{"compound": "trigonal Pt1 S6 Sn1 Zr1", "space_group": "No. 156", "method": "DFT-LDA", "average electron effective mass [m_0]": 0.52}
{"compound": "tetragonal Cu1 Ga4 Ir1", "space_group": "No. 123", "method": "OFR2", "density of states within about 0.2 eV of the Fermi energy [states/eV per atom]": 0.453}
{"compound": "tetragonal Ba2 Na1 Sr1", "space_group": "No. 99", "method": "GGA-PBEsol", "softest optical mode frequency at q = 0 (negative if unstable) [cm^-1]": 46.67}
{"compound": "tetragonal As2 Ge1 Pb1", "space_group": "No. 122", "method": "optB86b-vdW", "E_f [eV per atom]": 0.1}
{"compound": "orthorhombic Ca2 O3 V1", "space_group": "No. 71", "method": "HSE", "total magnetic moment per atom [μ_B/atom]": 0.0}
{"compound": "Al3GaN2P2", "space_group": "Cmm2", "method": "r²SCAN+SOC", "density of states within about 0.4 eV of the Fermi energy [states/eV per atom]": 0.110}
{"compound": "tetragonal Au1 Hf2 Mn1", "space_group": "No. 123", "system": "using the Hf2MoAu cell parameters", "method": "GGA-PBEsol", "softest optical mode frequency at q = 0 (negative if unstable) [cm^-1]": 75.04}
{"compound": "orthorhombic Co1 Mn1", "space_group": "No. 51", "system": "P = 8 GPa", "method": "HSE", "V/N [A^3/atom]": 10}
{"compound": "ilmenite-type MnSnO3", "method": "r²SCAN+rVV10", "remark": "not the ground state", "largest local spin magnetic moment μ_spin [μB]": 4.340}
{"compound": "monoclinic O3 S1", "space_group": "No. 14", "system": "under biaxial strain of +3% in the (010) plane", "method": "r²SCAN+D3(BJ)", "V/N [A^3/atom]": 14, "experimental value": "unstrained O3 S1 (P21/c): volume = 13.78 Å³/atom (diffraction)"}
{"compound": "CrCo8", "space_group": "I4/mmm", "method": "GGA-PBEsol", "remark": "doubtful", "total magnetic moment per atom [μ_B/atom]": 1.0}
{"compound": "orthorhombic B4 Ta2 V1", "space_group": "No. 71", "method": "GGA-PBEsol", "V/N [A^3/atom]": 10}